DFT results

Within PET-OMAD-S (machine-learned potential), VMoN$_{2}$ (R-3m) (remark: without LO-TO splitting) is found to have a top zone-centre optical mode of 608 cm^-1.
CSiO4 (P-3m1) was studied in PBE, where its ΔE$_{f}$ equals -1.3 eV atom⁻¹.
Within PBEsol, half-Heusler MgAuSn (F-43m) (at 1.5 GPa) is found to have a near-Fermi-level density of states (DOS, window half-width ≈ 0.2 eV) of 0.334 states/eV per atom and a mean carrier speed at the Fermi energy of 10.25 10⁵ m/s.
VSeTe (P-3m1) (on the lattice of MoSeTe) was studied in TPSS, where its total DOS at the Fermi energy equals 0.167 states/eV per atom, its spin polarization near E$_{F}$ equals -54.44 % and its maximum spin magnetic moment on a single atom equals 0.879 Bohr magnetons.
BaSrHf2O6 (P4/mmm) was studied in PET-OMAD-S (machine-learned potential), where its shear modulus (VRH average) equals 99.20 GPa, its Hill-averaged Young's modulus equals 247.7 GPa, its c$_{11}$ equals 338.0 GPa, its c$_{12}$ equals 78.07 GPa, its c$_{13}$ equals 76.76 GPa and its c$_{33}$ equals 339.6 GPa.
Within PET-OMat-S (machine-learned potential), ilmenite-type CoMnO$_{3}$ (+1.5% uniaxial strain along [0001]) is found to have a volume per atom of 10 Å³ per atom.
Within r2SCAN, EuSn$_{3}$ (Pm-3m) (remark: not the ground state) is found to have a spin polarization near E$_{F}$ of 21.66 % and a maximum spin magnetic moment on a single atom of 6.783 Bohr magnetons.
Within LDA, h-MgO is found to have a volume per atom of 11 Å³ per atom. Experiment gives MgO (Fm-3m) a volume of 9.44 Å³/atom (diffraction).